Simulation summary

We ran r2SCAN+U on TmCr(BO3)2 [R-3] (remark: 4f levels left out) and found that its computed bandgap is 3.4 eV.
When Al1 Fe3 Ge2 [P6/mmm, hexagonal] is calculated with r2SCAN, the computed bandgap is 0.0 eV.
When Tb2TeO6 [P-31m] is calculated with HSE06 (remark: 4f levels left out), the computed direct gap E_g^dir is 4.61 eV.
When Co4 Nb4 Si7 [I4/mmm, tetragonal] is calculated with r2SCAN, the density is 6.92 g/cm³, the signed distance to the hull of all other phases (positive above) is -38 meV per atom, the cohesive energy of the solid is 5.79 eV atom⁻¹ and the DOS at E_F is 0.50 per eV per atom.
We ran HSEsol on Bi1 Br2 Sb1 [C2/m, monoclinic] and found that its computed direct gap E_g^dir is 1.29 eV and its density is 5.88 g/cm³.
When Co1 H3 Lu1 [Cmcm, orthorhombic] is calculated with a test of r2SCAN's magnetic order (no splitting calculated), the average altermagnetic spin splitting (HSE06) is 0.000 eV.
When NaCuFe2S4 [Pmn21] is calculated with r2SCAN, the E(lowest non-altermagnetic order) − E(lowest altermagnetic order) is 5.2 meV per magnetic atom, the average altermagnetic spin splitting is 0.021 eV and the maximum altermagnetic spin splitting is 0.17 eV.
When Cu1 Se2 V1 [I-42d, tetragonal] is calculated with r2SCAN+rVV10, the E_form is -0.6 eV atom⁻¹.
When Ca2La3Mn3O12 [P1] is calculated with r2SCAN+U, the density is 5.81 g/cm³, the signed distance to the hull of all other phases (positive above) is 28 meV per atom and the DOS at E_F is 0.05 per eV per atom.
We ran r2SCAN on B1 H6 Sc1 [Pban, orthorhombic] and found that its atomic volume is 7 Å³ per atom.
When CsH7 [P213] (start: HSE06) is calculated with GW (G0W0@HSE06), the computed bandgap is 6.5 eV.
When Be2 Ca1 F8 Na2 [C2/c, monoclinic] is calculated with r2SCAN0, the computed direct gap E_g^dir is 11.10 eV, the density is 2.80 g/cm³ and the signed distance to the hull of all other phases (positive above) is 9 meV per atom.
When Al1 B2 Mo4 V1 [I4/mcm, tetragonal] is calculated with r2SCAN, the computed bandgap is 0.0 eV.
When ZnFeSi2O6 [C2/c] is calculated with r2SCAN+U, the atomic volume is 11 Å³ per atom.
When germanium disulphide [Fdd2, orthorhombic] is calculated with r2SCAN, the magnetic moment is 0.0 μ_B/atom.
When O6 Sr2 Ta1 Tl1 [P2_1/c, monoclinic] is calculated with r2SCAN, the density is 7.79 g/cm³, the signed distance to the hull of all other phases (positive above) is -7 meV per atom and the cohesive energy of the solid is 5.74 eV atom⁻¹.
In experiments on Ti3O5 (C2/m), the volume is 10.93 Å³/atom (diffraction). When trititanium pentaoxide [C2/m, monoclinic] is calculated with r2SCAN, the atomic volume is 11 Å³ per atom.
When Ir1 P1 Ta1 [Pnma, orthorhombic] is calculated with r2SCAN, the atomic volume is 14 Å³ per atom.
We ran r2SCAN+rVV10 on Cs2 Ge1 Hg1 Po4 [I-42m, tetragonal] and found that its density is 7.13 g/cm³, its signed distance to the hull of all other phases (positive above) is 25 meV per atom and its cohesive energy of the solid is 2.52 eV atom⁻¹.
When Au4 Cs1 Cu3 Mn1 [Cm, monoclinic] is calculated with r2SCAN, the E_form is -0.1 eV atom⁻¹.
When B1 Ir4 La1 [P6/mmm, hexagonal] (spin polarization neglected) is calculated with r2SCAN, the E_form is -0.5 eV atom⁻¹.
When Be12C3N4 [R3] is calculated with PBE, the density is 2.54 g/cm³, the signed distance to the hull of all other phases (positive above) is 91 meV per atom and the cohesive energy of the solid is 5.28 eV atom⁻¹.
We ran G0W0@r2SCAN on CsPrPt2 [R-3m] (start: r²SCAN) (remark: 4f levels left out) and found that its minimum direct gap from r²SCAN-based G₀W₀ is 0.68 eV and its ΔE_g (direct minus fundamental, G0W0 from r²SCAN) is 0.00 eV.
When Ca1 Cd1 F8 U1 [I-4m2, tetragonal] is calculated with r2SCAN, the E_form is -3.6 eV atom⁻¹.
We ran r2SCAN on N3 Ta1 U1 [Pnma, orthorhombic] and found that its E_form is -1.4 eV atom⁻¹.
When NaVTeO6 [P3] is calculated with r2SCAN, for one domain at 0 K, the magnitude of the longitudinal piezoelectric coefficient d_33 along c is 0.3 pC/N.
We ran PBE on As1 Ca1 H1 Mg1 [P3m1, trigonal] and found that its atomic volume is 20 Å³ per atom.
When CaCdO2 [P63mc] is calculated with r2SCANh, the magnetic moment is 0.0 μ_B/atom.
When B2 Ga2 Mo2 Ni3 [Cmmm, orthorhombic] is calculated with PBE, the E_form is -0.4 eV atom⁻¹.
We ran G0W0 with the Bethe-Salpeter equation (from r2SCAN) on LiBePO4 [Pc] (remark: estimated for the indirect exciton, with the direct one at 9.18 eV) and found that its computed optical bandgap at the G0W0/BSE level is 9.06 eV.
When SrLa2Ti2O7 [I4/mmm] is calculated with PBE, the computed bandgap is 0.0 eV.
We ran HSE06 on F4 Hg1 Pd1 [I4/mcm, tetragonal] and found that its computed direct gap E_g^dir is 2.32 eV.